We ran r2SCAN+D3(BJ) on rhombohedral InSe and found that its bulk modulus B_0 is 27 GPa. When it is measured, the bulk modulus is 24 GPa (3-layer polytype, single crystal, single-crystal X-ray diffraction under pressure).
We ran PET-OMat-S (machine-learned potential) on La3Fe2Co6Ni (R-3m) and found that its bulk modulus B_0 is 86 GPa.
When SnSb3 (No. 166) is calculated with DFT (r2SCAN), the bulk modulus B_0 is 28 GPa.
We ran PET-OMAD-S (machine-learned potential) on Pb6Ir7Y4 (No. 229) (cell parameters taken from Y4Ir7Ge6) and found that its bulk modulus B_0 is 320 GPa.
We ran DFT-PBEsol on double perovskite ReCdBa2O6 and found that its bulk modulus B_0 is 134 GPa.
We ran GFN1-xTB (tight binding) on ZnPb3Se4 (No. 166) and found that its bulk modulus B_0 is 76 GPa.
We ran PET-OMat-S (machine-learned potential) on MoTi2N3 (No. 71) and found that its bulk modulus B_0 is 278 GPa.
We ran SevenNet-0 (machine-learned potential) on IrRuO4 (No. 31) and found that its bulk modulus B_0 is 243 GPa.
When Pd3Fe3Mn2 (No. 166) is calculated with PET-OMat-S (machine-learned potential) (remark: not the ground state), the bulk modulus B_0 is 120 GPa.
We ran DFT (r2SCAN) on Pd7Rh2 (No. 69) (remark: doubtful) and found that its bulk modulus B_0 is 192 GPa.
When Ta2Ag2C (R-3m) is calculated with DFT (r2SCAN), the bulk modulus B_0 is 160 GPa.
When Au9MnTi2 (No. 123) is calculated with PET-OMat-S (machine-learned potential), the bulk modulus B_0 is 116 GPa.
We ran PET-OMAD-S (machine-learned potential) on Ga2AgCuSe4 (No. 39) and found that its bulk modulus B_0 is 60 GPa.
When CoCuAl (Imma) is calculated with EAM (force field), the bulk modulus B_0 is 120 GPa.
We ran SevenNet-l3i5 (machine-learned potential) on InZnSr6 (No. 65) and found that its bulk modulus B_0 is 19 GPa.
When MnMg3N2O (No. 123) is calculated with DFT (r2SCAN), the bulk modulus B_0 is 131 GPa.
When Al6Si5 (R-3c) is calculated with DFT-PBEsol, the bulk modulus B_0 is 81 GPa.
When InBaO3 (No. 221) is calculated with DFT (r2SCAN), the bulk modulus B_0 is 115 GPa.
We ran DFT-PBEsol on Pd11Mn (No. 71) (remark: not the ground state) and found that its bulk modulus B_0 is 196 GPa.
We ran DFT-PBEsol on AlHg2CuSe4 (No. 121) and found that its bulk modulus B_0 is 60 GPa.
When ordered GaAs0.5P0.5 (No. 26) is calculated with hybrid DFT (HSE06), the bulk modulus B_0 is 79 GPa.
When ScZr4TiGe4 (P4/m) is calculated with hybrid DFT (HSE06), the bulk modulus B_0 is 131 GPa.
We ran PET-OMat-S (machine-learned potential) on Ti2Mn2Ni2GaAl (P-4m2) and found that its bulk modulus B_0 is 181 GPa.
We ran PET-OMat-S (machine-learned potential) on Hg2Mg2S3Te (P4mm) and found that its bulk modulus B_0 is 46 GPa.